## La2Zr2O7 (space group Fd-3m)
HSE06 results
V/N: 14.2 Å3/atom
experiment: volume = 14.26 Å³/atom (diffraction)

## FeSb2O4 (space group P42/mbc)
revPBE results
V/N: 16.8 Å3/atom
experiment: volume = 15.58 Å³/atom (diffraction)

## vacancy-ordered double perovskite cesium tellurium bromide
r2SCANh results
V/N: 37.5 Å3/atom
experiment: volume = 35.71 Å³/atom (diffraction)

## Mo3Sb7 (molybdenum antimonide) (space group Im-3m)
rVV10 results
V/N: 23.4 Å3/atom

## Li2WO4 (space group R-3)
SCAN results
V/N: 13.4 Å3/atom
experiment: volume = 13.61 Å³/atom (diffraction)

## lacunar spinel GaV4Se8 (space group F-43m)
r2SCAN0 results
V/N: 21.7 Å3/atom
experiment: volume = 20.02 Å³/atom (diffraction)

## NaH (sodium hydride) (space group Fm-3m)
PET-OMATPES (a learned potential that was trained on r2SCAN), at its own relaxed structure and not DFT's results
V/N: 13.6 Å3/atom
experiment: volume = 14.53 Å³/atom (diffraction)

## CsSCN (cesium thiocyanate) (space group Pnma)
revTPSS results
V/N: 27.9 Å3/atom
experiment: volume = 26.31 Å³/atom (diffraction)

## BaNiF4 (barium nickel fluoride) (space group Cmc2_1)
RPBE results
V/N: 16.1 Å3/atom
experiment: volume = 14.59 Å³/atom (296 K, diffraction)

## monoclinic tungsten dioxide
r2SCAN+U results
V/N: 11.4 Å3/atom
experiment: volume = 11.09 Å³/atom (diffraction)

## rock-salt yttrium nitride (space group Fm-3m)
r2SCAN+D3 results
V/N: 14.5 Å3/atom
experiment: volume = 14.65 Å³/atom (diffraction)

## α-boron suboxide
vdW-DF-cx results
V/N: 7.4 Å3/atom
experiment: volume = 7.37 Å³/atom (diffraction)

## rock-salt SrS (space group Fm-3m)
r2SCAN0 results
V/N: 27.4 Å3/atom
experiment: volume = 27.27 Å³/atom (diffraction)

## B2 nickel monoaluminide (space group Pm-3m)
r2SCAN+rVV10 results
V/N: 11.7 Å3/atom
experiment: volume = 11.96 Å³/atom (diffraction)

## AgBiP2Se6 (space group R-3)
PBEsol results
V/N: 25.2 Å3/atom
experiment: volume = 25.30 Å³/atom (293 K, diffraction)

## Tl4CdI6 (space group P4/mnc)
revPBE+D3 results
V/N: 36.6 Å3/atom
experiment: volume = 37.16 Å³/atom (293 K, diffraction)

## Tb4GaSbS9 (space group Aea2)
r2SCAN+D4 results
V/N: 21.9 Å3/atom
experiment: volume = 21.94 Å³/atom (293 K, diffraction)

## 2H-molybdenum diselenide (space group P6_3/mmc)
HSE06 results
V/N: 23.2 Å3/atom

## LaTe3 (lanthanum tritelluride) (space group Cmcm)
optB86b-vdW results
V/N: 32.0 Å3/atom

## VOCl (vanadium(III) oxychloride) (space group Pmmn)
vdW-DF2 results
V/N: 17.5 Å3/atom
experiment: volume = 16.44 Å³/atom (diffraction)

## L21 Ru2HfSn
HSE06 results
V/N: 16.3 Å3/atom

## GdB6 (gadolinium hexaboride) (space group Pm-3m)
HSE06+D3 results
V/N: 9.5 Å3/atom
experiment: volume = 9.93 Å³/atom (diffraction)

## BaIn2O4 (space group P2_1/c)
r2SCAN0 results
V/N: 14.5 Å3/atom
experiment: volume = 14.68 Å³/atom (diffraction)

## ZnAs2 (space group P21/c)
r²SCAN results
V/N: 23.2 Å3/atom
experiment: volume = 23.29 Å³/atom (diffraction)

## SiI4 (space group Pa-3)
LAK results
V/N: 44.5 Å3/atom
experiment: volume = 42.98 Å³/atom (diffraction)

## C15 ZrCo2 (space group Fd-3m)
HSEsol results
V/N: 14.6 Å3/atom
experiment: volume = 13.89 Å³/atom (diffraction)

## ReCl3 (rhenium trichloride) (space group R-3m)
vdW-DF2 results
V/N: 27.5 Å3/atom
experiment: volume = 26.13 Å³/atom (diffraction)

## α-germanium monosulfide
PBEsol results
V/N: 19.6 Å3/atom
experiment: volume = 20.54 Å³/atom (diffraction)

## Gd2CuO4 (gadolinium cuprate) (space group I4/mmm)
revPBE results
V/N: 13.4 Å3/atom
experiment: volume = 12.85 Å³/atom (diffraction)

## cubic zirconium nitride
OFR2 results
V/N: 12.0 Å3/atom
experiment: volume = 11.99 Å³/atom (diffraction)

## trirutile-type nickel tantalate
r²SCAN results
V/N: 11.3 Å3/atom
experiment: volume = 11.33 Å³/atom (diffraction)

## alpha-zinc silicate
PBEsol results
V/N: 12.4 Å3/atom
experiment: volume = 12.52 Å³/atom (diffraction)